Calculated properties

When W$_2$TiTa in P2/m is calculated with DFT (PBEsol), the formation energy is -0.04 eV per atom.

We ran DFT (PBEsol) on Sn$_2$Rh$_3$Mn$_3$ in P4mm and found that its formation energy is -0.09 eV per atom.

When AlNi$_5$Dy in Pnma is calculated with DFT (PBE), the formation energy is -0.45 eV per atom.

When LiCaTiH6 in F-43m is calculated with WC (remark: doubtful: it includes the strain energy of another functional's geometry), the formation energy is -0.19 eV per atom.

When Al$_6$P$_5$As in Pm is calculated with DFT (PBE) (remark: doubtful: it includes the strain energy of another functional's geometry), the formation energy is -0.60 eV per atom.

We ran PET-OMat-S (machine-learned potential) on MnCuKS$_2$ in I$\bar{4}$m2 and found that its formation energy is -0.74 eV per atom.

When Li2CuO2 in C2/c is calculated with DFT (LDA), the formation energy is -1.50 eV per atom. In the lab, Li2CuO2 (Immm) shows a formation enthalpy of -780.6 kJ/mol, or -1.618 eV/atom (powder, 298 K, HCl solution calorimetry at room temperature).

When ZnCuO$_2$ in P4/nmm is calculated with DFT (PBE) (remark: doubtful: it includes the strain energy of another functional's geometry), the formation energy is -0.71 eV per atom.

We ran MACE-MPA-0 (machine-learned potential) on TaNb7P8 in P2/m and found that its formation energy is -0.61 eV per atom.

When Ge$_4$S$_7$Se in P3m1 is calculated with PET-MAD-S 1.6+D3(BJ) (machine-learned potential), the formation energy is -0.35 eV per atom.

When SnAlCr$_2$Ti$_4$ in R$\bar{3}$m is calculated with DFT (PBE), the formation energy is -0.15 eV per atom.

We ran DFT (LDA) on Zn$_3$MgP$_2$S in P4/mmm and found that its formation energy is -0.08 eV per atom.